When BiInSb2Te6 in C2 (C2 order with 54% unlike pairs) is calculated with PBEsol, the volume is 31.1 Å³ per atom. When Zr3Ti3C2N4 in Pmm2 (-1.2% [010] uniaxial strain) is calculated with PBEsol, the volume is 10.8 Å³ per atom. When Li4HF3 in Pm-3m (-0.75% [111] uniaxial strain) is calculated with WC, the volume is 8.1 Å³ per atom. When K2AlGaSe4 in C2 (C2 order with 33% unlike pairs) is calculated with PET-OMAD-S (machine-learned potential), the volume is 29.1 Å³ per atom. We ran HSE06+D3 on C8H16N2O8S2 in P-1 (at 1.5 GPa) and found that its volume is 8.5 Å³ per atom. Measurements on C8H16N2O8S2 (P-1) at ambient pressure find a volume of 9.32 Å³/atom (295 K, diffraction). When FeS in P-6m2 (at 12 GPa) is calculated with PBEsol (remark: not the ground state), the volume is 11.7 Å³ per atom. As measured, FeS (P-62c) at ambient pressure has a volume of 15.08 Å³/atom (294 K, diffraction). We ran r²SCAN on Co6RhNi in Pmm2 and found that its volume is 11.1 Å³ per atom. We ran EAM (force field) on Ti2PtAl3 in Cmmm (remark: doubtful: it relaxed to a cell whose proportions differ from the given one's by over 8%) and found that its volume is 16.5 Å³ per atom.